DFT results

## Ca4GeTeSe4 (I4/m, tetragonal)
DFT-r2SCAN results
calculated direct gap Eg,dir: 1.443 eV

## C4H4N8 (P2_1/c, monoclinic)
rVV10 results
remark: doubtful
hole effective mass (harmonic mean over directions): 3.444 m0

## Ag2FeSnS4 (Fmm2), -1% biaxial strain in the (001) plane
DFT-PBEsol results
V/N: 21.7 Å³/atom
experimental value: unstrained Ag2FeSnS4 (I-42m): volume = 22.57 Å³/atom (diffraction)

## C4H6I2N2Zn (Cmcm, orthorhombic), at 4 GPa
r2SCAN+D3(BJ) results
remark: without LO-TO splitting
highest Γ-point phonon frequency: 3213 cm-1

## AuHg2AlS4 (I-42m)
M06-SX results
calculated direct gap Eg,dir: 1.182 eV

## Ni5In3 (Cmmm, orthorhombic), biaxially strained by -1.6% in the (010) plane
DFT-HSE06 results
energy difference ΔE with respect to the unstrained lattice: 4.076 meV atom⁻¹
average in-plane stress (σxx + σyy)/2 (tensile > 0): -3.090 GPa

## CsSrH3 (Pm-3m, cubic), uniaxial [001] strain of +2%, laterally clamped
HSE06@PBE results
calculated band-gap energy: 3.80 eV

## PbHg2ZnSe4 (R3m, rhombohedral)
DFT-HSE06 results
density: 6.840 g cm⁻³
average nearest-neighbor distance: 2.642 Å
a: 4.293 Å
lattice constant c: 45.16 Å
mean first-shell distance ⟨R⟩ for the Se site: 2.674 Å